| Crystal | Symmetry | System | Functional | Theoretical electronic band gap [eV] | experimental value |
|---|---|---|---|---|---|
| CrB-type ZrNi | - | (010) surface, 14.8 Å thick | PBEsol | 0.00 | bulk ZrNi (CrB type, Cmcm): band gap = 0 eV (a metal, no gap) |
| WC-type NbN | P-6m2 | (11-20) surface, 10.3 Å film | revPBE | 0.00 | bulk NbN (Fm-3m): band gap = 0 eV (a metal, no gap) |